First-principles data

crystal & space group & system & measured & theory & result \\
\hline
Ge2Te3 & P-31m & - & - & Boltzmann equation in r2SCAN+rVV10 & share of the lattice thermal conductivity that is tunnelling between modes at 300 K by the Boltzmann equation in r2SCAN 6.00 %; mean width of the phonons, as a share of their frequency, in r2SCAN with dispersion forces at 300 K 2.6 % \\
Pb2Sb2Te4S & P-3m1 & temperature: 600, bands: hse06, carriers: electrons, doping: 19 & - & phonons at Γ and the response to a field (r2SCAN+rVV10) & static permittivity, as AMSET was given it 166.6; polar phonon's effective energy 19 meV \\
orthorhombic perovskite CrScO3 & - & - & ordered moment 2.7 μB (for Cr, at 1.5 K, by neutron diffraction, on a powder) & r2SCAN & largest atomic moment 2.32 μB; magnetisation 0.00 T; lead of parallel spins over the best other order -22 meV per magnetic atom \\
FeCu3Na4O8 & R-3m & - & - & r2SCANh & net magnetic moment 0.00 μB per atom \\